DFT results

In the lab, unstrained ZnSe (wurtzite, P63mc) shows a band gap of 2.8 eV (0 K, direct). PBE0@PBE gives hexagonal zinc(II) selenide (under biaxial strain of +3% in the (0001) plane) a calculated minimum vertical band gap of 2.671 eV. DFT-LDA predicts that cubic cesium thallium trichloride [Fm-3m] (uniaxial strain ∥ [111]: +3%) has an electron band mass of 0.18 m_e. GFN1-xTB (tight binding) predicts that Ga2AlBAs4 [P3m1] (-3% uniaxial strain along [1-100]) has a V/N of 20.3 Å3/atom. DFT-LDA gives KBaZrNbO6 [F-43m] (on the lattice of KBaTiNbO6) a calculated bandgap of 2.39 eV. GFN1-xTB (tight binding) predicts that ordered Sn$_{0.2}$Si$_{0.8}$C [I-4m2] (under biaxial strain of -0.75% in the (100) plane) has an electron band mass of 0.44 m_e. Experimentally, unstrained PtMn (P4/mmm) has a volume of 13.79 Å³/atom (diffraction). optB88-vdW predicts that CuAu-I-type PtMn (under biaxial strain of -0.5% in the (110) plane) (remark: not the ground state) has a V/N of 15.0 Å3/atom. In experiments on unstrained LaIrSi3 (I4mm), the volume is 18.04 Å³/atom (diffraction). MACE-MPA-0 (machine-learned potential) predicts that LaIrSi$_{3}$ [I4mm] (under biaxial strain of -0.75% in the (110) plane) has a V/N of 18.2 Å3/atom. DFT (PBEsol) gives SnGe5N8 [Pm] (-1.2% biaxial strain in the (001) plane) a V/N of 12.8 Å3/atom. AM05 predicts that WC-type vanadium mononitride (remark: doubtful) has a near-Fermi-level density of states (DOS, window half-width ≈ 0.2 eV) of 0.143 states/eV per atom. DFT (PBEsol) gives Cu$_{5}$AuSn$_{2}$ [Amm2] (under biaxial strain of +1% in the (010) plane) a longest center-to-vertex distance in the Cu coordination polyhedron of 3.052 angstrom. PET-OMat-S (machine-learned potential) predicts that MnCo$_{2}$TiO$_{6}$ [R3] (remark: without LO-TO splitting) has a maximum zone-center phonon frequency (no LO-TO splitting) of 641 1/cm. DFT (PBEsol) predicts that vanadium(II) sulfide (VS) [Cmcm] has a near-Fermi-level density of states (DOS, window half-width ≈ 0.4 eV) of 0.748 states/eV per atom.